AlInN2 (aluminum indium nitride) in Cm, +1.5% biaxial strain in the (001) plane by DFT-LDA -> m_h* (harmonic average over directions) 0.387 m₀
La3AlO6 (lanthanum aluminum oxide) in Amm2 by PBEsol+U (remark: doubtful) -> m_h* (harmonic average over directions) 5.162 m₀
ScNbN2O in Cmmm by DFT (PBE) (remark: without LO-TO splitting) -> highest Γ-point phonon frequency 829 cm^-1
Nb3MoS4Se4 in Pm by PET-OMat-S (machine-learned potential) (remark: doubtful: it includes the strain energy of another functional's geometry) -> formation enthalpy -0.87 eV atom⁻¹
Zr3Mo2N5 (zirconium molybdenum nitride) in R-3m, at 2 GPa by DFT (PBEsol) -> volume per atom 10.9 Å³/atom
In3PAs2 in C2221 by DFT (r2SCAN) -> calculated E_gap 0.39 eV [measured: In3PAs2 (alloy, F-43m): band gap 0.7 eV (0 K, transmission edge and photoluminescence)]
intermetallic W5Co3Pt2 in P4/mmm by MACE-MPA-0 (machine-learned potential) -> Voigt–Reuss–Hill shear modulus 133.8 GPa, isotropic Young's modulus in the Voigt–Reuss–Hill (VRH) scheme 351.3 GPa, elastic tensor component C11 516.6 GPa, elastic tensor component C12 193.1 GPa, elastic tensor component C13 210.1 GPa, elastic tensor component C33 552.4 GPa
In2AsSb in P3m1, at 3 GPa by DFT (PBEsol) (remark: without LO-TO splitting) -> highest Γ-point phonon frequency 220 cm^-1
Hf2Nb3N5 (hafnium niobium nitride) in R-3m by PET-OMAD-S (machine-learned potential) (remark: without LO-TO splitting) -> highest Γ-point phonon frequency 579 cm^-1
RuFeSi4 (ruthenium iron silicide) in R-3m by DFT (PBE) -> formation enthalpy -0.28 eV atom⁻¹
Cs3ClBr2 in P-6m2 by PBEsol+D3(BJ) -> formation enthalpy -2.05 eV atom⁻¹
tetradymite-type Sb2SeTe2, +0.8% biaxial strain in the (0001) plane by HSEsol (remark: doubtful: the step to a band edge, which was taken from another method's bands, may not hold here) -> calculated E_gap 0.00 eV [measured: unstrained Sb2SeTe2 (R-3m): band gap 0.34 eV (296 K, optical transmission)]
intermetallic TaCu in P4/mmm by DFT (PBE) -> bulk modulus K 176 GPa
intermetallic MnFe2Ni9 in P4/mmm, +1% biaxial strain in the (001) plane, other dimensions held by WC -> net magnetization 1.21 Bohr magnetons per atom
Bi2RuFeO6 (bismuth ruthenium iron oxide) in R3, -0.5% biaxial strain in the (0001) plane by DFT (PBEsol) -> strain perpendicular to the (0001) plane 0.933 %
GaAlSb2 (gallium aluminum antimonide) in Cm, +2.25% shear strain between [100] and [010] by DFT (PBE) -> avg. NN distance r_NN 2.685 Å, shortest Al nearest-neighbour distance 2.685 Å, d_max from Al to its first coordination shell 2.696 Å
SiSn in Fm-3m by DFT (PBEsol) -> volume per atom 21.7 Å³/atom
SC16 AlAs by MACE-MPA-0 (machine-learned potential) -> Voigt–Reuss–Hill shear modulus 34.55 GPa, isotropic Young's modulus in the Voigt–Reuss–Hill (VRH) scheme 87.51 GPa, elastic tensor component C11 104.0 GPa, elastic tensor component C12 41.68 GPa, elastic tensor component C44 37.03 GPa, VRH Poisson's ratio 0.266 [measured: AlAs (F-43m): shear modulus 42.4 GPa, Young's modulus 116 GPa, Poisson's ratio 0.27]
SnSi5C6 in P3m1, -1.2% biaxial strain in the (0001) plane by MACE-MPA-0 (machine-learned potential) -> volume per atom 11.2 Å³/atom
ZnSnO2 in Pm by DFT (PBE) -> shortest O nearest-neighbour distance 1.986 Å, d_max from O to its first coordination shell 2.239 Å
LiGd2ZnIn2 in P-6m2 by DFT (PBE) -> DOS within ~0.2 eV of E_F 0.735 states/eV per atom, degree of spin polarisation around E_F -18.16 %, maximum site-projected spin moment 6.922 μB
α-quartz BeF2, +1.5% biaxial strain in the (0001) plane, other dimensions held by HSE06@PBE -> calculated E_gap 10.58 eV
TlNa2AgO2 in I4mm by DFT (PBEsol) (remark: without LO-TO splitting) -> highest Γ-point phonon frequency 533 cm^-1
La2NClI2 in P-4m2 by DFT (PBEsol) -> volume per atom 28.2 Å³/atom
hexagonal InN by DFT-LDA -> Voigt–Reuss–Hill shear modulus 52.85 GPa, isotropic Young's modulus in the Voigt–Reuss–Hill (VRH) scheme 140.2 GPa, elastic tensor component C11 213.3 GPa, elastic tensor component C12 106.9 GPa, elastic tensor component C13 88.72 GPa, elastic tensor component C33 216.7 GPa [measured: C12 104 GPa (298 K); InN (P63mc): C11 225 GPa (film, grazing-incidence inelastic x-ray scattering), C13 108 GPa (film, grazing-incidence inelastic x-ray scattering), C33 265 GPa (film, grazing-incidence inelastic x-ray scattering)]
Te in Pmma by r2SCAN+rVV10 -> DOS within ~0.2 eV of E_F 0.517 states/eV per atom, Voigt–Reuss–Hill shear modulus 7.89 GPa, isotropic Young's modulus in the Voigt–Reuss–Hill (VRH) scheme 22.28 GPa, VRH Poisson's ratio 0.412, longitudinal sound velocity v_l (polycrystalline) 2.830 km s⁻¹, v_t (polycrystal) 1.095 km s⁻¹ [measured: Te (P3121): Young's modulus 41.2 GPa (291 K); Te (P3221): transverse speed of sound 1.41 km/s (polycrystal, 98% dense, ultrasonic pulse-echo); Te (hexagonal, P3121): Poisson's ratio 0.33, longitudinal speed of sound 2610 m/s (293 K); Te (trigonal, P3121): shear modulus 16 GPa]
Pb2Zn2SSe3 in Pm by DFT (PBEsol) -> calculated smallest valence-to-conduction band gap at the same k-point 0.940 eV
intermetallic Co2ZrV2 in I4/mmm by DFT (PBEsol) (remark: without LO-TO splitting) -> highest Γ-point phonon frequency 316 cm^-1
Na2PdC2 in P-3m1, at 2.5 GPa by BLYP -> m_h* (harmonic average over directions) 0.858 m₀
TaVNb2O10 (tantalum vanadium niobium oxide) in Cm, at 5 GPa by hybrid DFT (HSE06) (remark: doubtful: the cells may differ in a second way, such as a distortion that only some of them made, so their differences needn't come from the stated change) -> calculated E_gap 2.54 eV
Zn4SeTe3 in P-4m2 by DFT (r2SCAN) -> conduction-band effective mass 0.12 m₀
Hg2Zn2SeSTe2 in P3m1 by DFT (PBE) -> formation enthalpy -0.37 eV atom⁻¹